Simulation summary

rhombohedral Cr3Re2C4 (chromium rhenium carbide) in R3m / r²SCAN / incompressibility: 372 GPa
monoclinic Ca3YbVO5 (calcium ytterbium vanadium oxide) in Cm / r2SCAN+U / incompressibility: 129 GPa
monoclinic Ga3Al3O8 (gallium aluminum oxide) in Cm / r²SCAN / incompressibility: 106 GPa
SrZn2Al2Ge2 in P-3m1 / r²SCAN / incompressibility: 55 GPa
CdSiP2 in Pna21 / r²SCAN / incompressibility: 82 GPa; vs lab value: CdSiP2 (chalcopyrite, I-42d): bulk modulus = 97 GPa
monoclinic holmium nickelate in P21/c / r2SCAN+U / incompressibility: 198 GPa
tetragonal ScHfN2 (scandium hafnium nitride) in P4/mmm / r²SCAN / incompressibility: 252 GPa
orthorhombic Ra2CuO3 (radium copper oxide) in Immm / r2SCAN+U / incompressibility: 82 GPa
tetragonal Ca2LaY5Te8 (calcium lanthanum yttrium telluride) in P4/mmm / r2SCAN+rVV10 / incompressibility: 61 GPa
hexagonal Ge2ON2 in P63/m / r²SCAN / incompressibility: 95 GPa
TaSi2P4 in P63/mmc / r2SCAN+D4 / incompressibility: 54 GPa
ThS in P63/mmc / r²SCAN / incompressibility: 105 GPa; vs lab value: ThS (Fm-3m): bulk modulus = 145 GPa (high-pressure X-ray diffraction)
monoclinic GeSi2O6 in C2/c / r²SCAN / incompressibility: 28 GPa
tetragonal Ti3N3F2 in I4/mmm / r²SCAN / incompressibility: 223 GPa
rhombohedral Pt4Ge3As2Te3 in R3 / r2SCAN+rVV10 / incompressibility: 133 GPa
rhombohedral LiSc3Se4 (lithium scandium selenide) in R-3m / r²SCAN / incompressibility: 63 GPa
monoclinic sodium orthotantalate in P2/c / r2SCAN+rVV10 / incompressibility: 84 GPa
rhombohedral LuInS2 (lutetium indium sulfide) in R-3m / r2SCAN+rVV10 / incompressibility: 51 GPa
monoclinic lithium metaborate in P21/c / r²SCAN / incompressibility: 62 GPa
rhombohedral Hf5B2CTe2 in R-3m / r²SCAN / incompressibility: 143 GPa
cubic Mg3GaN (magnesium gallium nitride) in Pm-3m / r²SCAN / incompressibility: 81 GPa
hexagonal silicon carbide in P63 / r²SCAN / incompressibility: 213 GPa; vs lab value: SiC (β (cubic), F-43m): bulk modulus = 210 GPa
orthorhombic Nd2PdPtO5 (neodymium palladium platinum oxide) in Pna21 / r²SCAN / incompressibility: 100 GPa
triclinic Be4O3(SeO4) in P1 / r²SCAN / incompressibility: 82 GPa